crystal & symmetry & system & functional & remark & result & experiment \\
\hline
dimolybdenum carbide & #60 & - & PBE & - & near-Fermi-level density of states (DOS, window half-width ≈ 0.4 eV) 0.579 states/eV per atom & - \\
rock-salt zinc oxide & - & (001) biaxial strain, ε = +1% & PBE & - & calculated E$_g$ 0.83 eV & unstrained ZnO (hexagonal): band gap = 3.2 eV (300 K, direct) \\
Ge$_4$SSe$_3$ & #6 & (001) plane strained biaxially by -2.4%, remaining dimensions unchanged & HSE06@PBE & - & calculated E$_g$ (direct) 1.159 eV & - \\
YHg & Pm-3m & -2% biaxial strain in the (001) plane & LDA (VWN) & - & near-Fermi-level density of states (DOS, window half-width ≈ 0.2 eV) 1.178 states/eV per atom; avg. Fermi velocity v$_F$ 3.177 10⁵ m/s & - \\
GaInSb$_2$ & #156 & +2% uniaxial deformation along [11$\bar{2}$0], cell otherwise fixed & PET-OMat-S (machine-learned potential) & - & min. optical phonon freq. at Γ (imag. as negative) 33.37 cm^-1 & - \\
CaO$_6$PbTi$_2$ & #123 & - & r2SCAN & - & density 6.150 g cm⁻³; mean nearest-neighbour (NN) spacing 2.098 Å; lattice constant a 3.897 Å; cell parameter along the c axis 7.805 Å; average nearest-neighbor distance at the 12-coordinate Ca site 2.718 Å & - \\
CaHf$_2$O$_6$Sr & #225 & in the unit cell of SrCaTi$_2$O$_6$ & AM05 & - & average electron effective mass 0.41 m_0 & - \\
hexagonal perovskite rubidium nickel chloride & - & - & PBEsol+U & - & max. atomic spin moment m$_s$ 1.637 μB & ordered moment = 1.3 μB (for Ni, neutron diffraction) \\
HfGeTi2O8 & P2 & on the lattice of HfZrTi2O8 & PBEsol & - & ε(0) 53.5 & - \\
GeBiSbTe4 & #160 & - & rev-vdW-DF2 & - & lattice constant a 4.323 Å; cell parameter along the c axis 40.19 Å; density 6.999 g cm⁻³; mean nearest-neighbour (NN) spacing 3.024 Å & - \\
zinc-blende InAs & F-43m & +2.4% biaxial strain in the (111) plane & PBEsol+D3(BJ) & - & min. optical phonon freq. at Γ (imag. as negative) 210.6 cm^-1 & - \\
fluorite-type lutetium dihydride & #225 & - & LDA & - & volume per atom 9.9 Å³ per atom & volume = 10.62 Å³/atom (diffraction) \\
AlFeMnPt & #216 & - & PBE & - & calculated E$_g$ 0.00 eV & - \\
C$_2$N$_3$Zr$_5$ & #166 & - & PET-OMat-S (machine-learned potential) & - & formation enthalpy -1.50 eV atom⁻¹ & - \\
AlN$_3$P$_2$ & #156 & - & PBE+D3(BJ) & - & near-Fermi-level density of states (DOS, window half-width ≈ 0.4 eV) 0.132 states/eV per atom & - \\
Al4N3F3 & C2 & -1% biaxial strain in the (001) plane & PBE & - & longest Al–X distance (X = first-shell neighbor) 2.106 Å; lattice strain Δd/d$_0$ of the (001) planes 0.570 % & - \\
B$_2$C$_2$Ce & #127 & - & PET-OMat-S (machine-learned potential) & - & volume per atom 10.8 Å³ per atom & volume = 11.22 Å³/atom (diffraction) \\
HInO2 & Pa-3 & - & PBE & doubtful & m$_h$* (harmonic average over directions) 1.758 m_0 & - \\
B$_5$N$_6$Sb & #187 & - & LDA & doubtful: it includes the strain energy of another functional's geometry & formation enthalpy 0.50 eV atom⁻¹ & - \\
potassium hexafluorostannate & #164 & - & WC & - & calculated E$_g$ (direct) 5.451 eV & - \\
AlTa$_3$ & #223 & - & r2SCAN & - & volume per atom 17.4 Å³ per atom & - \\
BGaMn$_2$ & #31 & - & LDA & - & total magnetic moment per atom 0.83 μB/atom & - \\
RhO2 & I41/amd & - & LDA & doubtful: it includes the strain energy of another functional's geometry & energy relative to the rutile phase 257.0 meV/atom & - \\
barium orthogermanate & #62 & - & PBE & - & calculated E$_g$ 4.32 eV & - \\
Cr2HfTiN4 & P2/m & +1.2% shear strain between [100] and [010] & TPSS & doubtful & total magnetic moment per atom 0.51 μB/atom & - \\
Zr4Al2CN & P-3m1 & - & PET-OMAD-S (machine-learned potential) & - & formation enthalpy -0.97 eV atom⁻¹ & - \\
ClLaS$_4$Sc$_2$ & #123 & - & PBEsol & - & min. optical phonon freq. at Γ (imag. as negative) 41.82 cm^-1 & - \\
zinc-blende gallium phosphide & #216 & (001) biaxial strain, ε = +0.8% & PBE+D3 & - & ΔE vs. the undeformed cell 1.041 meV/atom; half-trace of the in-plane stress tensor (compression negative) 1.030 GPa & - \\
Co$_3$NiSi$_8$ & #12 & -3.6% uniaxial deformation along [001], cell otherwise fixed & PBEsol & - & near-Fermi-level density of states (DOS, window half-width ≈ 0.4 eV) 0.253 states/eV per atom; ΔE vs. the undeformed cell 16.59 meV/atom; uniaxial normal stress (compression negative) -12.26 GPa & - \\
In4P2AsSb & Pmm2 & +0.75% uniaxial strain along [010] & GFN1-xTB (tight binding) & - & volume per atom 28.8 Å³ per atom & - \\
Ga$_3$InO$_8$Zn$_2$ & #166 & in the unit cell of Zn$_2$InAl$_3$O$_8$ & PBEsol & - & calculated E$_g$ (direct) 2.365 eV & - \\
BiO$_{14}$Sb$_3$Zr$_4$ & #166 & - & MACE-MPA-0+D3(BJ) (machine-learned potential) & - & compression modulus 168 GPa & - \\